Computed values

## trigonal MgBe2As2 [P-3m1, No. 164]
an optimally tuned hybrid with spin-orbit coupling results
computed band gap: 1.02 eV

## rhombohedral CsPbI3 (caesium lead iodide) [R-3, No. 148]
r²SCAN+rVV10 results
formation energy: -1.12 eV/atom
lab value: CsPbI3 (Pnma): formation enthalpy -538.9 kJ/mol (solution calorimetry in DMSO)

## BiPd2O4 [P-1]
r²SCAN results
formation energy: -0.86 eV/atom

## monoclinic Gd3N2Br3 [P21/m, No. 11]
r²SCAN+rVV10 results
largest atomic moment: 6.88 μB
magnetisation: 0.00 T
lead of parallel spins over the best other order: -2 meV per magnetic atom

## wurtsalt ZnZrN2
HSE results
computed band gap: 3.25 eV

## monoclinic LiCuO2 [C2/m, No. 12]
HSE06+D3 results
volume: 8.8 Å³/atom

## rhombohedral CsTlO2 [R-3m, No. 166]
an optimally tuned hybrid (PBE-based) results
tuned share of exact exchange at short range: 14.0 %
spread of the Wannier function that it's tuned on: 1.32 Å²

## rhombohedral K2CaSc2S5 [R3m, No. 160]
r²SCAN+rVV10 results
remark: the crystal is unstable
energy to give off solid S: 3.58 eV per S atom